| crystal | space group | theory | remark | result | experimental value |
|---|---|---|---|---|---|
| Tl-2212 (Tl-2212) | - | HSE06 | - | computed least direct gap 1.08 eV | - |
| rhombohedral NpIn<sub>2</sub>RbI<sub>6</sub> | R3 | r2SCAN+U | - | computed least direct gap 2.20 eV; computed band gap with spin-orbit coupling 2.30 eV | - |
| AsTeS2 | P1 | HSE06 | - | computed least direct gap 1.58 eV; computed band gap with spin-orbit coupling 1.49 eV; computed least direct gap with spin-orbit coupling 1.59 eV | - |
| monoclinic V<sub>2</sub>ZnMgO<sub>6</sub> | Cm | HSE06 | - | computed least direct gap 3.25 eV | - |
| monoclinic Hg<sub>3</sub>Tl<sub>2</sub>F<sub>8</sub> | C2/m | r²SCAN | - | computed least direct gap 2.22 eV; computed band gap with spin-orbit coupling 2.09 eV | - |
| Na2PbZnF8 | Cmmm | HSE06 | - | computed least direct gap 4.48 eV; computed band gap with spin-orbit coupling 4.24 eV; computed least direct gap with spin-orbit coupling 4.50 eV | - |
| orthorhombic PbS<sub>2</sub>O<sub>3</sub> | Pbca | HSE06 | - | computed least direct gap 4.81 eV; computed band gap with spin-orbit coupling 4.12 eV; computed least direct gap with spin-orbit coupling 4.12 eV | - |
| C8H16FeN4Na2O4S2 | P21/c | HSE06 | - | computed least direct gap 5.22 eV; computed band gap with spin-orbit coupling 5.22 eV | - |
| monoclinic CoAc<sub>2</sub>CeO<sub>6</sub> | P2<sub>1</sub>/c | HSE06 | - | computed least direct gap 3.32 eV; computed band gap with spin-orbit coupling 3.20 eV | - |
| Ti2NiPtSn2 | Pm | HSE06 | - | computed least direct gap 0.80 eV; computed band gap with spin-orbit coupling 0.56 eV; computed least direct gap with spin-orbit coupling 0.74 eV | - |
| cubic KTO | - | HSE06 | - | computed least direct gap 4.24 eV; computed band gap with spin-orbit coupling 3.45 eV; computed least direct gap with spin-orbit coupling 4.03 eV | smallest direct gap 4.35 eV (single crystal, spectroscopic ellipsometry), band gap 3.6 eV (perovskite) |
| NaPbCuS2 | P2/c | HSE06 | - | computed least direct gap 2.71 eV; computed band gap with spin-orbit coupling 1.58 eV; computed least direct gap with spin-orbit coupling 2.50 eV | - |
| orthorhombic RaLiP | Pnma | HSE06 | - | computed least direct gap 1.77 eV; computed band gap with spin-orbit coupling 1.50 eV; computed least direct gap with spin-orbit coupling 1.75 eV | - |
| tetragonal TaRbCs<sub>2</sub>Te<sub>4</sub> | I-42m | r2SCAN+rVV10 | - | computed least direct gap 1.68 eV; computed band gap with spin-orbit coupling 1.53 eV | - |
| orthorhombic MnPb<sub>5</sub>Sb<sub>2</sub>O<sub>11</sub> | Cmcm | r2SCAN+U | - | computed least direct gap 1.63 eV; computed band gap with spin-orbit coupling 1.51 eV | - |
| Na2Fe2Cl7 | P21 | r2SCAN+U+rVV10 | - | computed least direct gap 2.14 eV | - |
| Tl3HoI6 | C2 | HSE06 | 4f levels left out | computed least direct gap 3.47 eV | - |
| Ba2CaSi4B2O14 | I-42m | HSE06 | - | computed least direct gap 6.72 eV; computed band gap with spin-orbit coupling 6.68 eV | - |
| triclinic IrAg<sub>2</sub>NaBr<sub>8</sub> | P-1 | HSE06 | - | computed least direct gap 0.79 eV | - |
| monoclinic MoLiCsBr<sub>6</sub> | C2 | HSE06 | - | computed least direct gap 1.31 eV | - |
| triclinic C<sub>26</sub>H<sub>26</sub>O<sub>8</sub> | P-1 | HSE06 | - | computed least direct gap 3.90 eV; computed band gap with spin-orbit coupling 3.90 eV | - |
| KAuC2 | P4/mmm | HSE06 | - | computed least direct gap 2.95 eV; computed band gap with spin-orbit coupling 2.55 eV; computed least direct gap with spin-orbit coupling 2.81 eV | - |
| BaPtF | R-3m | HSE06 | - | computed least direct gap 1.58 eV; computed band gap with spin-orbit coupling 0.73 eV; computed least direct gap with spin-orbit coupling 1.24 eV | - |
| orthorhombic AcHoO<sub>3</sub> | Pnma | HSE06 | 4f levels left out | computed least direct gap 5.91 eV; computed band gap with spin-orbit coupling 5.77 eV; computed least direct gap with spin-orbit coupling 5.85 eV | - |